Simulation summary

compound, symmetry, functional, volume [Å³/atom], measured
SrAg₂GeSi, No. 107, PET-OMat-S (machine-learned potential), 21.3, -
ZrAs, No. 225, PET-OMAD-S (machine-learned potential), 19.7, ZrAs (P63/mmc): volume 20.16 Å³/atom (diffraction)